DFT results

BLYP predicts that Sc3BSn (space group Pm-3m) (on the lattice of Sc3BPb) (remark: without LO-TO splitting) has a highest zone-center phonon frequency of 442 cm-1.
LDA predicts that a sheet of GeBi2Te4 (remark: without LO-TO splitting) has a highest zone-center phonon frequency of 184 cm-1.
PW91 predicts that rutile SnO2 (space group P4_2/mnm, No. 136) (-1.5% [100] uniaxial strain) (remark: without LO-TO splitting) has a highest zone-center phonon frequency of 727 cm-1. Experimentally, unstrained SnO2 (rutile, P42/mnm) has a highest zone-centre phonon of 779.2 cm⁻¹ (powder, Raman).
PBEsol predicts that Ba2ZrTiO6 (space group P4/mmm, No. 123) (biaxially strained by -0.5% in the (100) plane) (remark: without LO-TO splitting) has a highest zone-center phonon frequency of 711 cm-1.
LDA predicts that IrO2 (space group P42/mnm) (-2% uniaxial strain along [001]) (remark: without LO-TO splitting) has a highest zone-center phonon frequency of 798 cm-1. In the lab, unstrained IrO2 (rutile, P42/mnm) shows a highest zone-centre phonon of 752 cm⁻¹ (A1g, highest of Raman-active modes only, Raman scattering).
PET-OMat-S (machine-learned potential) predicts that hexagonal close-packed Pb (remark: without LO-TO splitting) has a highest zone-center phonon frequency of 56 cm-1.
PET-OMat-S (machine-learned potential) predicts that Fe3Ag3Se4 (space group Cm) (remark: without LO-TO splitting) has a highest zone-center phonon frequency of 230 cm-1.
LDA gives Ru3Rh (space group Pm-3m) (remark: without LO-TO splitting) a highest zone-center phonon frequency of 191 cm-1.